[r2SCAN+rVV10] RbRuIF5 (#11): volume = 17.8 Å³ per atom
[r²SCAN] U7As2N10 (#164): volume = 14.9 Å³ per atom
[r²SCAN] Li4GeO3(O2) (Pmn21): volume = 8.4 Å³ per atom
[PBE] KCu3S2 (#166): volume = 25.9 Å³ per atom; vs experiment: KCu3S2 (C2/m): volume = 18.23 Å³/atom (diffraction)